Calculated properties

DFT (r2SCAN) predicts that Sc3TaAl8 (R3m) has an absorption cross section per unit volume of a small sphere in water from 400 to 700 nm of 12 μm²/μm³ and an absorption cross section per unit volume of a small sphere in water from 700 to 1350 nm of 3.3 μm²/μm³.
DFT (r2SCAN) gives VMoNi₄ (C2/m) a formation energy of -0.14 eV per atom.
DFT (r2SCAN) predicts that Mn3Pd4Ga (I4/mmm) has an unscreened free-carrier plasma energy ħω_p of 3.89 eV, a minimum unscreened plasma energy over polarizations of 3.76 eV, a solar absorptivity of the opaque material of 42 %, a luminous transmittance T_lum for a 10 nm thin film of 19 %, a bandwidth of hyperbolic dispersion of 0.00 eV and an average interband ε₂ between 800 and 2500 nm of 35.
DFT (r2SCAN) gives ZrPdGa₂ (Pnma) a magnitude of the Pd quadrupole coupling constant of 37.6 MHz and a highest nuclear quadrupole resonance frequency of palladium of 10.5 MHz.
r2SCAN+rVV10 gives K₂CaGeCl₆ (R3) a mean atoms-in-molecules (AIM) charge on K of 0.88 e, a mean atoms-in-molecules (AIM) charge on Ca of 1.58 e, a mean atoms-in-molecules (AIM) charge on Ge of 1.22 e and a mean atoms-in-molecules (AIM) charge on Cl of -0.76 e.
r2SCAN+U predicts that AlCrTiO6 (P42nm) has a mean atoms-in-molecules (AIM) charge on Al of 2.60 e, a mean atoms-in-molecules (AIM) charge on Cr of 2.23 e, a mean atoms-in-molecules (AIM) charge on Ti of 2.41 e and a mean atoms-in-molecules (AIM) charge on O of -1.21 e.
r2SCAN+U predicts that Na₃NiOs₂O₉ (P3̄m1) has a plasma frequency of 1.65 eV, an rms band velocity at the Fermi level of 2.80 ×10⁵ m/s, a ρλ of 53.6 ×10⁻¹⁶ Ω m², a lowest Drude plasma frequency of 0.60 eV, a Drude plasma energy (maximum over directions) of 1.98 eV and a resistivity–mean free path product along the best axis of 37.8 ×10⁻¹⁶ Ω m².
DFT (r2SCAN) predicts that Ta₁₀Ge₇ (P3̄1m) has a N(EF) including spin-orbit coupling of 0.43 per eV per atom.
DFT (r2SCAN) gives SrGaAl (P6̄m2) a magnitude of the Ga quadrupole coupling constant of 21.7 MHz, a highest nuclear quadrupole resonance frequency of gallium of 10.8 MHz, a Vzz(Al) of 1.69 ×10²¹ V/m², an EFG asymmetry parameter η at the Al site of 0.00, a magnitude of the Al quadrupole coupling constant of 5.98 MHz and a highest nuclear quadrupole resonance frequency of aluminum of 1.80 MHz.
r2SCAN+rVV10 predicts that C8H5F3OS (P21/c) has a Vzz(O) of -15.6 ×10²¹ V/m², an EFG asymmetry parameter η at the O site of 0.19, a magnitude of the O quadrupole coupling constant of 9.63 MHz, a highest nuclear quadrupole resonance frequency of oxygen of 2.87 MHz, a Vzz(S) of 18.0 ×10²¹ V/m² and an EFG asymmetry parameter η at the S site of 0.89.
DFT (r2SCAN) gives V₂NiRh₅ (I4/mmm) a mean atoms-in-molecules (AIM) charge on V of 1.27 e, a mean atoms-in-molecules (AIM) charge on Ni of -0.09 e and a mean atoms-in-molecules (AIM) charge on Rh of -0.49 e.
r2SCAN+U+rVV10 predicts that Na₂Mn₂(C₂O₄)₃·2H₂O (P2₁/c) has an atomic volume of 11.4 A^3/atom. Measurements on Na2Mn2(C2O4)3·2H2O (P21/c) find a volume of 11.80 Å³/atom (130 K, diffraction).